YbBi2O4Br (P4/mmm): calculated and measured properties

Lattice constant c. Calculations give 9.184 Å with r²SCAN. Measurements give 9.13 Å (powder X-ray diffraction).

Volume. Calculations give 17.15 Å³/atom with r²SCAN. Measurements give 16.91 Å³/atom (diffraction).

Lattice constant a. Calculations give 3.875 Å with r²SCAN. Experiment gives 3.849 Å (powder X-ray diffraction).